Calculated properties

Sc2SnF8 [#71] / r²SCAN+rVV10 / formation energy from the elements: -3.8 eV per atom
brucite Mg(OH)2 [P-3m1] / DFT-r2SCAN / density ρ: 2.42 g/cm3 / energy above the convex hull of competing phases: -20 meV atom⁻¹ / cohesion energy: 4.28 eV per atom [experimental value: density 2360 kg/m³ (brucite, 288 K), cohesive energy 2007 kJ/mol, or 4.16 eV per atom (standard enthalpy of atomisation)]
VMo3Ni2B4 [#38] / DFT-r2SCAN / rigidity modulus: 169 GPa / tensile modulus: 427 GPa
Sr2RuO3Br [Pmc21] / r²SCAN+rVV10 (remark: the magnetic order is undecided) / magnetic moment: 0.1 μB per atom
IrSi3BAs4 [#1] / DFT-r2SCAN / density ρ: 6.21 g/cm3 / energy above the convex hull of competing phases: 16 meV atom⁻¹ / cohesion energy: 4.60 eV per atom
CaFe2Si2 [I4/mmm] / DFT-PBE / largest site-resolved magnetic moment: 0.85 Bohr magnetons / magnetisation μ_0M: 0.25 T / absolute spin polarisation at the Fermi level: 47 % / energy change from FM to the most stable non-FM ordering: 3 meV per magnetic atom
LiBrO4 [I-4] / DFT-r2SCAN / magnetic moment: 0.0 μB per atom
MnP [P-6m2] / DFT-r2SCAN / largest site-resolved magnetic moment: 3.21 Bohr magnetons / magnetisation μ_0M: 0.00 T / absolute spin polarisation at the Fermi level: 0.0 % / energy change from FM to the most stable non-FM ordering: -101 meV per magnetic atom [experimental value: MnP (Pnma): ordered moment 1.3 μB (for Mn), saturation moment per atom 0.645 μB (0 K)]